Computed values

Ni2RbO3 in P-1, No. 2 by PBE+U -> largest spin moment on one atom 1.730 μB
AlB2-type TiB2 in P6/mmm by rev-vdW-DF2 -> volume 8.5 Å³/atom [experimental value: volume = 8.59 Å³/atom (diffraction)]
NbTaK2O6 in R3m, No. 160 by PW91 -> electron effective mass 0.59 m_e
ordered HgS0.8Se0.2 in R3m, No. 160 by Stillinger-Weber (force field) -> elastic constant C44 20.71 GPa, Poisson's ratio (Hill average) 0.341, longitudinal speed of sound in a polycrystal 3.492 km/s, transverse speed of sound in a polycrystal 1.714 km/s, elastic Debye temperature 194.2 K
FeNaO2 in R-3m, No. 166, FM by PBEsol (remark: doubtful: the run may have ended in a false, metastable or unconverged electronic or spin state) -> density of states within about 0.4 eV of the Fermi level 0.993 states/eV per atom, largest spin moment on one atom 0.000 μB [experimental value: FeNaO2 (β, Pna21): ordered moment = 4.2 μB (for Fe, 290 K)]
SnZrS3Se in P3m1, No. 156 by MACE-MPA-0+D3(BJ) (machine-learned potential) -> volume 23.0 Å³/atom
AlBNAs in Pmm2, No. 25, with the lattice vectors of AlBNP by r²SCAN+rVV10 -> density of states within about 0.2 eV of the Fermi level 0.141 states/eV per atom
ordered PbS0.2Se0.8 in I4/mmm, No. 139 by PBE -> electron effective mass 0.12 m_e
ScGaN2 in C2/m by PET-OMAD-S (machine-learned potential) -> formation energy -1.11 eV/atom
VTiI6 in P-31m, No. 162, +0.5% uniaxial strain parallel to [0001] by PBE+D3(BJ) -> density of states within about 0.2 eV of the Fermi level 0.540 states/eV per atom, spin polarisation near the Fermi level 53.63 %, largest spin moment on one atom 2.138 μB, energy relative to the unstrained cell 0.106 meV/atom, uniaxial stress, positive in tension 0.241 GPa
Cd3SeTe2 in C222, No. 21, -4.5% equibiaxial strain in (100) by PBE -> calculated band gap 0.00 eV
SnGe2SiO8 in Cmmm, No. 65, [100] axis strained by -1.5%, remaining dimensions unchanged by MACE-MPA-0 (machine-learned potential) -> energy relative to the unstrained cell 3.231 meV/atom, uniaxial stress, positive in tension -7.092 GPa
Ba2OTe in P3m1, at 1.5 GPa by SevenNet-0 (machine-learned potential) -> volume 39.0 Å³/atom [experimental value: Ba2OTe (P4/nmm) at ambient pressure: volume = 31.49 Å³/atom (200 K, diffraction)]
FeCl2 in C2/m, +0.5% uniaxial strain along [010] by PBEsol (remark: not the ground state) -> largest spin moment on one atom 3.364 μB [experimental value: unstrained FeCl2 (hexagonal, R-3m): ordered moment = 4.4 μB (for Fe, neutron diffraction)]
rock-salt TiN in Fm-3m, +1% uniaxial strain along [110] by LDA -> density of states within about 0.2 eV of the Fermi level 0.409 states/eV per atom, mean Fermi velocity 7.191 10⁵ m/s
Sn2GeSiO8 in Cmm2 by PBEsol -> calculated smallest direct gap 1.426 eV